Calculations on the (11-20) facet of CGaTi2 [R-3m] (7.6 Å thick film) with PBEsol yield a workfunction of 3.3 eV.
With HSEsol, we obtain for the (110) facet of Al4AuSc5 [P4/mmm] (7.1 Å thick film) a workfunction of 4.0 eV.
With PBEsol, we obtain for the (010) facet of Cu5RuTi6 [Cmm2] (13.1 Å thick film) a workfunction of 4.3 eV.
Calculations on the (001) facet of PdPt2Ta [Pmmn] (14.5 Å thick film) with r2SCAN+SOC yield a workfunction of 5.1 eV.
Calculations on a sheet of Mo3S4Se4Ta [Pm] (number of layers: 1) with rVV10 (remark: doubtful) yield a workfunction of 5.5 eV.
Calculations on the (100) facet of NbO4Ti [Pmma] (7.8 Å thick film) with PBEsol yield a workfunction of 3.9 eV.
Calculations on the (010) facet of AlIn5 [Cmmm] (13.2 Å thick film) with BEEF-vdW yield a workfunction of 4.3 eV.
With r2SCAN+rVV10, we obtain for a sheet of ordered TiS0.5Te1.5 [Pm] (number of layers: 1) (remark: doubtful) a workfunction of 5.0 eV.
Calculations on the (11-20) facet of Ni2SeY2 [R-3m] (7.8 Å thick film) with HISS (remark: doubtful) yield a workfunction of 3.3 eV.
With r2SCAN, we obtain for the (100) surface of CaScTaIr2 [I-4m2] (4.3 Å film) a workfunction of 3.3 eV.
With HSE06, we obtain for the (101) facet of CoCuNi4 [P4/mmm] (9.6 Å thick film) (remark: doubtful) a workfunction of 4.2 eV.
With PBEsol, we obtain for a (110) film of AlTaTiW (~12 Å thick, outermost Al replaced by Ag) a workfunction of 4.7 eV.
Calculations on the (110) facet of Ag5La4Sr [P4/mmm] (8.0 Å thick film) with AM05 (remark: doubtful: the cells may differ in a second way, such as a distortion that only some of them made, so their differences needn't come from the stated change) yield a workfunction of 2.2 eV.
Calculations on the (11-20) facet of GeRhTi [P6_3/mmc] (8.6 Å thick film) with r2SCAN+D3(BJ) yield a workfunction of 4.5 eV.
Calculations on the (11-20) surface of Y2C electride [R-3m] (10.7 Å film) with SG4 yield a workfunction of 2.7 eV. As measured, Y2C (R-3m) has a work function of 2.9 eV (polycrystal, photoelectron spectroscopy).
With r2SCAN+SOC, we obtain for a sheet of Cu2Te3Ti [P2_1/m] (number of layers: 1) a workfunction of 4.5 eV.
With HSE06, we obtain for a (010) film of Fe2Si4Zr3 (~8 Å thick, indexed on the ordered crystal's axes, outermost Fe replaced by Co) (remark: doubtful) a workfunction of 4.3 eV.
With WC, we obtain for the (100) facet of AlLaZn [Imm2] (4.6 Å thick film) a workfunction of 3.0 eV.
Calculations on the (11-20) facet of Co2MoRh [P3m1] (4.0 Å thick film) with LDA yield a workfunction of 4.2 eV.
Calculations on the (110) facet of Al3Ru2 [I4/mmm] (8.7 Å thick film) with r2SCAN+rVV10 yield a workfunction of 4.7 eV.
With r2SCAN, we obtain for the (001) facet of TiV [P4/nmm] (19.3 Å thick film) a workfunction of 3.4 eV.
With PBEsol, we obtain for a (110) film of AlLaMgY (~8 Å thick, outermost La replaced by Ce) a workfunction of 3.5 eV.
With PBEsol, we obtain for the (10-10) facet of La2Sr [P-3m1] (6.6 Å thick film) a workfunction of 2.8 eV.
Calculations on the (110) facet of RuSc4Zn [P4/mmm] (9.1 Å thick film) with PBEsol yield a workfunction of 3.7 eV.